Computed values

At the HSE06 hybrid DFT level, rock-salt potassium hydride (with the lattice vectors of RbH) shows a computed VBM–CBM gap of 4.15 eV.

At the r2SCAN meta-GGA level, RbO2 (space group I4/mmm) shows a D(E) averaged from about 0.2 eV below to about 0.2 eV above E_F of 1.859 states/eV per atom, a ⟨v_F⟩ of 1.061 10⁵ m/s, a direction-averaged ω_p of 2.088 eV, a Drude ħω_p (ab-plane component) of 1.527 eV, a bare c-axis plasma frequency ω_p,c of 2.902 eV and a directionally averaged resistivity–mean free path product of 13.51 10⁻¹⁶ Ω m².

At the GW (G₀W₀@PBE) level, BGaP2 (space group P-4m2) (at 4.5 GPa) shows a computed direct gap E_g,dir of 1.354 eV.

According to DFT (PBEsol), BGaPSb (space group P3m1) (under uniaxial strain of -3% in the [0001] direction) has a Voigt–Reuss–Hill shear modulus of 65.55 GPa, a Young's modulus (Voigt–Reuss–Hill average) of 162.0 GPa, a c11 of 197.3 GPa, a c12 of 53.46 GPa and a c13 of 38.18 GPa.

At the PET-OMAD-S (machine-learned potential) level, zinc silicon nitride (space group P3m1) (+1% equibiaxial strain in (10-10)) shows a mean atomic volume of 10.6 A^3/atom.

According to DFT (PBEsol), Hg4S3Te (space group P-43m) has a bulk modulus B of 54 GPa.

According to DFT (PBEsol), HfPtRuSi2 (space group I-4m2) has a lowest zone-centre optic mode frequency (negative when imaginary) of 82.54 cm⁻¹, a ρ_ab (phonon-limited, 300 K) of 29.62 uOhm cm, a c-axis resistivity due to electron-phonon scattering at 300 K of 14.47 uOhm cm, an electron-phonon coupling parameter of 0.461 and an electron mean free path λ (300 K) of 6.425 nm.

At the DFT (PBEsol) level, HfNbGe2 (space group P4/mmm) shows a c13 of 39.72 GPa, a c33 of 337.9 GPa, a c44 of 24.27 GPa, a direction-averaged ω_p of 4.315 eV, a Drude ħω_p (ab-plane component) of 4.076 eV and a bare c-axis plasma frequency ω_p,c of 4.758 eV.

At the r2SCAN+D4 level, K3Na5S4 (space group P-43m) shows an electron effective mass m* of 0.34 mₑ.

At the DFT (PBEsol) level, LiO2Rh (space group R-3m) (with the lattice vectors of LiCoO2) shows a lowest zone-centre optic mode frequency (negative when imaginary) of 341.6 cm⁻¹, an orientationally averaged electronic relative permittivity ε_r,∞ of 7.335 and a n_∞ (orientational average) of 2.708.

According to DFT (PBEsol), NiAs-type PtSn (space group P6_3/mmc) (at 4 GPa) (remark: without LO-TO splitting) has a highest Γ-point phonon frequency of 200 cm⁻¹.

According to HSE06@PBE, GeNNaO (space group R3m) has a computed direct gap E_g,dir of 1.612 eV.

At the DFT-LDA level, Ga4PSb3 (space group P-43m) shows a D(E) averaged from about 0.4 eV below to about 0.4 eV above E_F of 0.036 states/eV per atom and an alloy formation enthalpy from the F-43m parent compounds GaSb and GaP of 47.71 meV atom⁻¹.

According to DFT (PBEsol), D022 titanium trialuminide (space group I4/mmm) has a Debye temperature derived from elastic moduli of 680.0 K. As measured, it has a Debye temperature of 681 K (single crystal, 295 K, from elastic constants, ultrasonic velocities).

According to vdW-DF2, MoNb (space group P4/nmm) (2/2 superlattice) has a mean atomic volume of 17.9 A^3/atom.

At the DFT (PBEsol) level, wurtzite cadmium sulfide (space group P6_3mc) shows a lowest zone-centre optic mode frequency (negative when imaginary) of 44.10 cm⁻¹, an average lattice thermal conductivity at 300 K of 13.77 W/mK, a κ_ph(300 K) perpendicular to the c axis of 13.57 W/mK, a lattice thermal conductivity κ_L along c at 300 K of 14.17 W/mK and a direction-averaged lattice contribution to the thermal conductivity at 300 K with every element isotopically pure of 14.50 W/mK. When it is measured, the thermal conductivity is 0.16 W/(cm K) (283 K), the thermal conductivity is 14 W/(m K) (greenockite, in the basal plane) and the thermal conductivity is 0.2 W/(cm K) (wurtzite, along c).

At the r2SCAN meta-GGA level, Al2C2TiW3 (space group P3m1) shows a lowest zone-centre optic mode frequency (negative when imaginary) of 65.66 cm⁻¹.

At the r2SCAN meta-GGA level, B2 YRh (space group Pm-3m) shows an electron-phonon coupling parameter of 0.104 and an electron mean free path λ (300 K) of 25.68 nm.

At the optB88-vdW level, osmium disulfide (space group Pnnm) (with the lattice vectors of FeS2) (remark: doubtful) shows a computed direct gap E_g,dir of 1.550 eV.

According to DFT (PBEsol), hcp Cd (space group P63/mmc) has a bulk modulus B of 61 GPa. Experiment gives it a bulk modulus of 44.8 GPa (isothermal, piston-cylinder compression).

According to DFT (PBEsol), tin disulfide (space group I-42d) has a lowest zone-centre optic mode frequency (negative when imaginary) of 63.63 cm⁻¹, an average lattice thermal conductivity at 300 K of 1.266 W/mK, a κ_ph(300 K) perpendicular to the c axis of 0.998 W/mK, a lattice thermal conductivity κ_L along c at 300 K of 1.804 W/mK and a direction-averaged lattice contribution to the thermal conductivity at 300 K with every element isotopically pure of 1.279 W/mK. Measurements on SnS2 (P-3m1) find a thermal conductivity of 3.45 W/(m K) (nanostructure, 16 nm, in the basal plane, 295 K, microfabricated thermoelectric measurement platform).

According to r2SCAN+D3(BJ), CHf3N2 (space group P-3m1) has a mean atomic volume of 11.8 A^3/atom.

According to DFT (PBE), aluminum (space group Fm-3m) (-1% equibiaxial strain in (110)) has a D(E) averaged from about 0.2 eV below to about 0.2 eV above E_F of 0.401 states/eV per atom, a ⟨v_F⟩ of 14.36 10⁵ m/s, a direction-averaged ω_p of 12.45 eV and a directionally averaged resistivity–mean free path product of 5.023 10⁻¹⁶ Ω m². As measured, unstrained Al (Fm-3m) has a plasma energy of 15 eV and a product of resistivity and mean free path of 7.6 10⁻¹⁶ Ω m² (single crystal, by Fuchs' model, residual resistivity against thickness).

According to DFT (PBEsol), ZrNbC2 (space group Pmmn) (2 + 2 superlattice) has a theoretical density of 7.322 g/cm^3, a mean NN distance of 2.247 Å, an a-axis lattice constant of 3.212 Å, a length of lattice vector b of 4.561 Å, a c of 6.445 Å and a mean Zr–neighbor distance (6 nearest neighbors) of 2.302 Å.